Simulation summary

| formula | symmetry | measured | functional | formation energy [eV per atom] |
|---|---|---|---|---|
| GaAlTe₂ | I4cm | - | r²SCAN+D4 | -0.34 |
| Th2(CN2)N2 | Cmce | - | DFT (PBEsol) | -1.32 |
| Ge₂TeI₂ | P3̄m1 | - | r²SCAN+D4 | -0.17 |
| SrNiAsH₂ | P6₃/mmc | - | r2SCAN meta-GGA | -0.60 |
| OsBe2Si2 | R-3m | - | r2SCAN meta-GGA | -0.02 |
| AgAuBr₄ | I4/mcm | - | r²SCAN+rVV10 | -0.23 |
| disodium peroxide (Na₂O₂) | P6/m | Na2O2 (P-62m): formation enthalpy = -510.9 kJ/mol (298 K) | r²SCAN+rVV10 | -1.14 |
| La₂Pt₂Al | Immm | - | r2SCAN meta-GGA | -1.11 |
| TaPt₂ | Immm | - | r²SCAN+rVV10 | -0.81 |
| Zr₄CoP | P4/mcc | - | r2SCAN meta-GGA | -0.62 |
| cubic NaTaO3 | Pm-3m | NaTaO3 (orthorhombic perovskite, Pnma): formation enthalpy = -1378 kJ/mol (powder, 298 K, oxide melt solution calorimetry with thermochemical cycle) | r2SCAN meta-GGA | -2.87 |
| TiTa₆W | R3m | - | DFT (PBE) | 0.00 |
| moly disulfide (MoS₂) | C2/m | MoS2 (molybdenite, C7, P63/mmc): formation enthalpy = -276.1 kJ/mol (298.15 K) | r²SCAN+rVV10 | -0.81 |
| Rb₂ScInO₄ | P3̄m1 | - | r2SCAN meta-GGA | -2.33 |
| NaBaBiCl₆ | P312 | - | r²SCAN+rVV10 | -2.00 |
| ZnBN | R3̄m | - | r²SCAN+rVV10 | -0.91 |
| NbV₂ | Fd3̄m | - | r2SCAN meta-GGA | -0.05 |
| lutetium oxide fluoride (LuOF) | R3̄m | - | optB86b-vdW | -3.87 |
| NaMnIO6 | P312 | - | r²SCAN+U | -1.23 |
| KGeAs | P6₃mc | - | r²SCAN+rVV10 | -0.40 |
| Nb₂GeB₂ | P6̄m2 | - | r2SCAN meta-GGA | -0.67 |
| LaGaSe2 | R-3m | - | r²SCAN+rVV10 | -1.43 |
| titanium monohydride (TiH) | P6₃/mmc | - | r2SCAN meta-GGA | -0.31 |
| α-sodium iridate | - | - | r2SCAN meta-GGA | -1.37 |
| MgCuAl | P6̄2m | - | r2SCAN meta-GGA | -0.14 |
| Ba₃Au | Cmcm | - | DFT (PBEsol) | -0.37 |
| Ag₂SiP₂ | I4̄2d | - | r2SCAN meta-GGA | -0.12 |
| MgPtGe | F4̄3m | - | r2SCAN meta-GGA | -0.61 |
| Zr₃S₂ | R32 | - | r2SCAN meta-GGA | -1.23 |
| AgGeTaO₅ | C2/c | - | r2SCAN meta-GGA | -2.07 |
| LiBiSn₂Te₄ | C2/m | - | r²SCAN+rVV10 | -0.44 |
| Zr₄Nb₅WAl₂ | Amm2 | - | r2SCAN meta-GGA | -0.15 |